Calculated properties

According to DFT (PBEsol), tetragonal CaIn2Se4 in P-42m has a shear modulus (Hill average) of 5.39 GPa, a Young's modulus (Hill average) of 15.12 GPa, an elastic constant C11 of 36.01 GPa, an elastic constant C12 of 33.07 GPa and an elastic constant C13 of 17.92 GPa.

According to HSE06+D3, triclinic V2O5 in P-1 has a calculated band gap of 3.7 eV. Experimentally, V2O5 (Pmmn) has a band gap of 2.1 eV.

According to SCAN, rhombohedral TaRh in R-3m (remark: doubtful: it includes the strain energy of another functional's geometry) has an energy relative to the Pmma structure of 313.1 meV/atom.

At the WC level, orthorhombic K8NaLi3Sb4 in Imm2 (remark: doubtful: it includes the strain energy of another functional's geometry) shows an energy of formation of -0.5 eV per atom.

According to DFT (PBEsol), Ni8Zn in I4/mmm (remark: without LO-TO splitting) has a top optical phonon of 274 cm⁻¹.

According to DFT (PBEsol), tetragonal B4P3As in I-42m ([001] axis strained uniaxially by -1%) (remark: doubtful) has a mean electronic relative permittivity of 9.560 and a long-wavelength refractive index (mean over directions) of 3.092.

According to SCAN, Sc2PdSb3 in P-4m2 (+1.5% biaxial strain in the (001) plane, other dimensions held) has a density of states within about 0.2 eV of the Fermi level of 0.635 states/eV per atom.

At the DFT-LDA level, rhombohedral AuRhO2 in R-3m (+5.4% [1-100]/[0001] shear strain) (remark: doubtful: the gap is so narrow that the bands may be inverted) shows a mean electron mass of 0.52 electron masses.

At the DFT (PBEsol) level, orthorhombic TaMoIr2Co4 in Cmmm ([001] axis strained uniaxially by -0.75%) shows a longest distance from Co to its first shell of neighbours of 2.643 Å and a mean transverse strain of 0.254 %.

According to r2SCAN meta-GGA, rhombohedral FeCo4Ga3 in R-3m (biaxially strained by -2% in the (0001) plane) has a net moment of 0.7 μB per atom.

According to optB88-vdW, monoclinic PdHF6 in C2/m (biaxially strained by +1.5% in the (001) plane) (remark: doubtful: the average over energy may be far from the value at the Fermi level itself, and can even change the other way) has a density of states within about 0.2 eV of the Fermi level of 0.770 states/eV per atom.

At the HSE06 hybrid DFT level, In2Ga2S5Se in C2 (remark: doubtful: the cell isn't fully relaxed) shows a mean electron mass of 0.09 electron masses.

At the DFT (PBEsol) level, monoclinic NbGeSi2O8 in Pm shows a density of states within about 0.4 eV of the Fermi level of 0.108 states/eV per atom.

According to RPA@r2SCAN, rhombohedral V2AlC in R-3m has an energy of formation of -0.5 eV per atom. In experiments on V2AlC (P63/mmc), the formation enthalpy is -0.4879 eV/atom (298 K, from measured equilibrium temperature).

At the SCAN level, trigonal AgScSe2 in P3m1 (constrained to the AgAlSe2 lattice) shows a hole mass (harmonic mean over directions) of 0.312 m_e.

At the HSE06 hybrid DFT level, orthorhombic KBa2BiO5 in Immm (biaxially strained by -1.5% in the (010) plane) shows a calculated band gap of 3.2 eV.

According to DFT-LDA, monoclinic Pb2Hf2ZrO8 in C2/m (remark: doubtful: it includes the strain energy of another functional's geometry) has an energy of formation of -3.0 eV per atom.

According to GLLB-SC, 3C-SiC in F-43m has a calculated smallest direct gap of 5.610 eV. As measured, it has a smallest direct gap of 6.0 eV (cubic, 300 K).

At the SevenNet-0 (machine-learned potential) level, VMoB2 in Amm2 shows a lowest optical phonon at the zone centre (negative if imaginary) of 150.6 cm⁻¹.

According to DFT (PBEsol), beta-Cr2N in P-31m (at p = 16 GPa) has a density of states within about 0.2 eV of the Fermi level of 0.997 states/eV per atom.

At the rVV10 level, hexagonal TaNi7 in P-6m2 (remark: doubtful: the average over energy may be far from the value at the Fermi level itself, and can even change the other way) shows a density of states within about 0.2 eV of the Fermi level of 1.411 states/eV per atom.

According to optPBE-vdW, triclinic C10H11NTe in P-1 has a calculated band gap of 2.8 eV.

According to SevenNet-0 (machine-learned potential), TaZrCN in R-3m has an energy of formation of -1.1 eV per atom.

At the HSE06 hybrid DFT level, La2ZnSi in P4/mmm shows an energy of formation of -0.5 eV per atom.

At the SevenNet-0 (machine-learned potential) level, monoclinic FeIr4Ni2Pd in Pm (remark: without LO-TO splitting) shows a top optical phonon of 226 cm⁻¹.

At the r2SCAN meta-GGA level, orthorhombic Co2InAg3Ru4 in Amm2 shows a density of states within about 0.2 eV of the Fermi level of 0.649 states/eV per atom, a spin polarisation near the Fermi level of -15.98 % and a largest spin moment on one atom of 2.156 μB.

At the HSE06 hybrid DFT level, trigonal KAg3CdC6N6 in P312 (biaxially strained by +1.5% in the (0001) plane) shows a calculated band gap of 3.6 eV.

At the HSE06 hybrid DFT level, trigonal RuCuF6 in P-31c (constrained to the RuAgF6 lattice) shows a net moment of 0.4 μB per atom.

At the PET-OMAD-S (machine-learned potential) level, monoclinic CsBi4Te6 in C2/m (biaxially strained by +1% in the (100) plane) shows a volume of 37 Å³ per atom. Experimentally, unstrained CsBi4Te6 (C2/m) has a volume of 36.49 Å³/atom (293 K, diffraction).

According to DFT-LDA, C12H12Br2Cl2CuN2 in P-1 (+3% biaxial strain in the (001) plane, other dimensions held) has a largest spin moment on one atom of 0.438 μB.

At the SevenNet-l3i5 (machine-learned potential) level, Mg2RhCuO6 in R3 (+1% uniaxial strain along [11-20]) shows a volume of 10 Å³ per atom.

According to DFT (PBEsol), triclinic Ni12AlAgCu2 in P-1 (biaxially strained by +1.5% in the (010) plane) has a density of states within about 0.4 eV of the Fermi level of 1.325 states/eV per atom, a spin polarisation near the Fermi level of -41.59 %, a largest spin moment on one atom of 0.486 μB, an energy relative to the unstrained cell of 3.908 meV/atom and a mean in-plane stress, positive in tension of 3.645 GPa.